[revTPSS] molybdenum (Mo): volume = 15.5 Å³ per atom; vs lab value: volume 15.57 Å³/atom (diffraction)
[PET-OMAD-S (machine-learned potential)] Ba6NaCd2In3 (space group Immm), +2% equibiaxial strain in (010): volume = 38.0 Å³ per atom